DFT (r2SCAN) run on CuAg₂AsS₄ [I4̄2m, #121] finished: net moment = 0.00 μB per atom
r²SCAN+rVV10 run on BBi [C2/m] (remark: the magnetic order is undecided) finished: net moment = 0.01 μB per atom
DFT (r2SCAN) run on InZn₂N [P2₁/m, #11] finished: net moment = 0.00 μB per atom
DFT (r2SCAN) run on MnSb2O6 [P-31m] finished: net moment = 0.00 μB per atom [observed: saturation moment per atom = 0.5444 μB (powder, in a saturating field, 2.4 K, pulsed-field magnetisation up to 25 T)]
r²SCAN+U run on NbFeNi₂O₆ [R3, #146] finished: net moment = 0.00 μB per atom
r²SCAN+rVV10 run on ordered LaSb₀.₈P₀.₂ [I4/m, #87] finished: net moment = 0.00 μB per atom
r²SCAN+rVV10 run on RhCo₂Fe₃ [P4/mmm, #123] finished: net moment = 2.33 μB per atom
r²SCAN+rVV10 run on BeZnSe₂ [P4₁2₁2, #92] finished: net moment = 0.00 μB per atom
DFT (r2SCAN) run on TaAl₂KO₆ [C2/m, #12] finished: net moment = 0.00 μB per atom
DFT (r2SCAN) run on GaCuBaP₂ [P3m1, #156] finished: net moment = 0.00 μB per atom
r²SCAN+rVV10 run on Zn₂RuRe₂P₃ [Pmc2₁, #26] finished: net moment = 0.00 μB per atom
DFT (r2SCAN) run on CuIrSi₂ [C2/m, #12] finished: net moment = 0.00 μB per atom
DFT (r2SCAN) run on Al₃C₂N [Cm, #8] finished: net moment = 0.00 μB per atom
r²SCAN+rVV10 run on ZnInTe [Pnma] finished: net moment = 0.00 μB per atom
DFT (r2SCAN) run on Co₇Si [Im3̄m, #229] finished: net moment = 1.60 μB per atom
r²SCAN+U run on V₉Ti₃MgO₁₆ [R3̄m, #166] finished: net moment = 0.00 μB per atom